Simulation summary

C12H18Cd2Cl4N6S2 in P-1, no. 2 by rVV10 → mean atomic volume 11.9 A^3/atom [experiment: volume 12.17 Å³/atom (150 K, diffraction)]
PtIn2 in I4/mcm by HSE06 → mean atomic volume 20.5 A^3/atom [experiment: PtIn2 (Fm-3m): volume 21.37 Å³/atom (diffraction)]